Crystal & Symmetry & Method & Remark & Result & observed \\
\hline
Cd3IrO6 & P-31c & DFT-r2SCAN & the magnetic order is undecided & maximum local magnetic moment 1.10 μB; saturation magnetization 0.00 T & - \\
RhFeYSi$_2$ & No. 129 & DFT-r2SCAN & - & maximum local magnetic moment 2.26 μB; saturation magnetization 0.00 T; Fermi-level spin polarization magnitude 0.00 %; magnetic energy difference ΔE = E$_{other}$ − E$_{FM}$ (lowest-energy other order) -10 meV per magnetic atom & - \\
Au$_2$PdV$_3$ & No. 59 & DFT-r2SCAN & the magnetic order is undecided & maximum local magnetic moment 1.49 μB; saturation magnetization 0.00 T; Fermi-level spin polarization magnitude 0.00 % & - \\
Fe$_4$TaHf & No. 216 & DFT-r2SCAN & - & maximum local magnetic moment 2.39 μB; saturation magnetization 1.04 T; Fermi-level spin polarization magnitude 2 %; magnetic energy difference ΔE = E$_{other}$ − E$_{FM}$ (lowest-energy other order) 109 meV per magnetic atom & - \\
ZnFeSrGeAs & No. 129 & DFT-r2SCAN & - & maximum local magnetic moment 2.43 μB; saturation magnetization 0.00 T; Fermi-level spin polarization magnitude 0.00 %; magnetic energy difference ΔE = E$_{other}$ − E$_{FM}$ (lowest-energy other order) -100.3 meV per magnetic atom & - \\
MnCoNaRbSe$_3$ & No. 12 & DFT-r2SCAN & - & maximum local magnetic moment 4.15 μB; saturation magnetization 0.00 T; magnetic energy difference ΔE = E$_{other}$ − E$_{FM}$ (lowest-energy other order) -182 meV per magnetic atom & - \\
Cu$_2$Rb$_3$Cl$_9$ & No. 15 & DFT-HSE06 & the magnetic order is undecided & maximum local magnetic moment 0.85 μB; saturation magnetization 0.00 T & - \\
infinite-layer FeSrO$_2$ & - & r2SCAN+U & - & maximum local magnetic moment 3.38 μB; saturation magnetization 0.00 T; magnetic energy difference ΔE = E$_{other}$ − E$_{FM}$ (lowest-energy other order) -130 meV per magnetic atom & ordered moment 3.6 μB (for Fe, 10 K, neutron powder diffraction) \\
VBeCsS$_3$ & No. 20 & DFT-r2SCAN & the magnetic order is undecided & maximum local magnetic moment 1.59 μB; saturation magnetization 0.15 T; magnetic energy difference ΔE = E$_{other}$ − E$_{FM}$ (lowest-energy other order) 0.0 meV per magnetic atom & - \\
NiHgO$_2$ & No. 194 & r2SCAN+U & - & maximum local magnetic moment 1.69 μB; saturation magnetization 0.00 T; magnetic energy difference ΔE = E$_{other}$ − E$_{FM}$ (lowest-energy other order) -17.2 meV per magnetic atom & - \\
MgNiTi4N6 & C2/m & DFT-r2SCAN & the magnetic order is undecided & maximum local magnetic moment 0.73 μB; saturation magnetization 0.06 T; Fermi-level spin polarization magnitude 13 %; magnetic energy difference ΔE = E$_{other}$ − E$_{FM}$ (lowest-energy other order) 0.0 meV per magnetic atom & - \\
NbY$_2$S$_5$ & No. 15 & r2SCAN+rVV10 & - & maximum local magnetic moment 0.49 μB; saturation magnetization 0.00 T; magnetic energy difference ΔE = E$_{other}$ − E$_{FM}$ (lowest-energy other order) -6 meV per magnetic atom & - \\
VO(NO3)2 & P4/ncc & r2SCAN+U+rVV10 & the magnetic order is undecided & maximum local magnetic moment 0.73 μB; saturation magnetization 0.00 T; magnetic energy difference ΔE = E$_{other}$ − E$_{FM}$ (lowest-energy other order) 0.0 meV per magnetic atom & - \\
OsTlO$_3$ & No. 148 & DFT-r2SCAN & - & maximum local magnetic moment 1.15 μB; saturation magnetization 0.00 T; magnetic energy difference ΔE = E$_{other}$ − E$_{FM}$ (lowest-energy other order) -291 meV per magnetic atom & - \\
Ti$_7$Ge & No. 187 & DFT-r2SCAN & - & maximum local magnetic moment 0.63 μB; saturation magnetization 0.01 T; Fermi-level spin polarization magnitude 4 % & - \\
TaFe$_2$Ca$_2$N$_5$ & No. 29 & DFT-r2SCAN & - & maximum local magnetic moment 3.35 μB; saturation magnetization 0.00 T & - \\
VTaS$_6$ & No. 2 & DFT-r2SCAN & - & maximum local magnetic moment 0.66 μB; saturation magnetization 0.00 T; magnetic energy difference ΔE = E$_{other}$ − E$_{FM}$ (lowest-energy other order) -14 meV per magnetic atom & - \\
Ru$_4$Si$_5$O$_{20}$ & No. 5 & r2SCAN+rVV10 & - & maximum local magnetic moment 1.10 μB; saturation magnetization 0.00 T & - \\
Fe$_4$NaN$_4$ & No. 87 & DFT-r2SCAN & - & maximum local magnetic moment 3.01 μB; saturation magnetization 0.00 T; Fermi-level spin polarization magnitude 0.00 %; magnetic energy difference ΔE = E$_{other}$ − E$_{FM}$ (lowest-energy other order) -407 meV per magnetic atom & - \\
AlScNiS$_4$ & No. 62 & r2SCAN+rVV10 & - & maximum local magnetic moment 1.43 μB; saturation magnetization 0.00 T; magnetic energy difference ΔE = E$_{other}$ − E$_{FM}$ (lowest-energy other order) -60 meV per magnetic atom & - \\
NiO & No. 63 & r2SCAN+U & - & maximum local magnetic moment 1.64 μB; saturation magnetization 0.00 T; magnetic energy difference ΔE = E$_{other}$ − E$_{FM}$ (lowest-energy other order) -74.5 meV per magnetic atom & NiO (phase not stated): ordered moment 1.9 μB (for Ni, antiferromagnetic ordered phase) \\
Co$_8$Mn & No. 139 & DFT-r2SCAN & - & maximum local magnetic moment 3.47 μB; saturation magnetization 2.09 T; Fermi-level spin polarization magnitude 52 %; magnetic energy difference ΔE = E$_{other}$ − E$_{FM}$ (lowest-energy other order) 89 meV per magnetic atom & - \\
TcRe$_2$O$_7$ & No. 119 & DFT-r2SCAN & - & maximum local magnetic moment 1.50 μB; saturation magnetization 0.10 T; Fermi-level spin polarization magnitude 33 %; magnetic energy difference ΔE = E$_{other}$ − E$_{FM}$ (lowest-energy other order) -50 meV per magnetic atom & - \\
ScSrO & No. 63 & DFT-r2SCAN & - & maximum local magnetic moment 0.07 μB; saturation magnetization 0.00 T; Fermi-level spin polarization magnitude 0.00 % & - \\
TcTiO$_4$ & No. 109 & r2SCAN+U & - & maximum local magnetic moment 1.59 μB; saturation magnetization 0.00 T; magnetic energy difference ΔE = E$_{other}$ − E$_{FM}$ (lowest-energy other order) -99 meV per magnetic atom & - \\
RuCa$_2$O$_5$ & No. 14 & r2SCAN+rVV10 & - & maximum local magnetic moment 0.99 μB; saturation magnetization 0.24 T; magnetic energy difference ΔE = E$_{other}$ − E$_{FM}$ (lowest-energy other order) 5 meV per magnetic atom & - \\
VRuYO$_6$ & No. 2 & r2SCAN+rVV10 & - & maximum local magnetic moment 0.99 μB; saturation magnetization 0.01 T; Fermi-level spin polarization magnitude 10 % & - \\
TiRuTeO7 & P-1 & r2SCAN+rVV10 & - & maximum local magnetic moment 0.96 μB; saturation magnetization 0.00 T & - \\
RuFe$_3$La$_4$ & No. 166 & DFT-r2SCAN & - & maximum local magnetic moment 2.45 μB; saturation magnetization 0.00 T; Fermi-level spin polarization magnitude 0.00 %; magnetic energy difference ΔE = E$_{other}$ − E$_{FM}$ (lowest-energy other order) -29 meV per magnetic atom & - \\
Co$_3$ZnS$_4$ & No. 31 & DFT-r2SCAN & - & maximum local magnetic moment 2.25 μB; saturation magnetization 0.00 T & - \\
CsRuO3(ClO3) & R-3m & DFT-r2SCAN & - & maximum local magnetic moment 0.05 μB; saturation magnetization 0.02 T; Fermi-level spin polarization magnitude 72 %; magnetic energy difference ΔE = E$_{other}$ − E$_{FM}$ (lowest-energy other order) 7 meV per magnetic atom & - \\
IrSiO4 & Cmmm & DFT-r2SCAN & - & maximum local magnetic moment 0.30 μB; saturation magnetization 0.00 T; Fermi-level spin polarization magnitude 0.00 %; magnetic energy difference ΔE = E$_{other}$ − E$_{FM}$ (lowest-energy other order) -13 meV per magnetic atom & - \\